Within PBE+U, MgSb$_2$VO$_6$ (R3) is found to have a maximum atom-resolved spin moment of 1.020 Bohr magnetons.
A 2D sheet of Cr$_2$IBr$_5$ (biaxially strained in plane by +1%) was studied in DFT-PBEsol, where its maximum atom-resolved spin moment equals 2.761 Bohr magnetons, its ΔE vs. the undeformed cell equals 1.108 meV atom⁻¹ and its mean normal membrane stress (tension positive) equals 0.395 N/m.
Within DFT-HSE06, a 2D sheet of manganous iodide (remark: not the ground state) is found to have a maximum atom-resolved spin moment of 4.524 Bohr magnetons.
When NiWO4 (P2/c) is measured, the ordered moment is 2.25 μB (single crystal, for Ni, single-crystal neutron diffraction). Within DFT-r2SCAN, NiWO4 (P2/c) is found to have a maximum atom-resolved spin moment of 1.665 Bohr magnetons.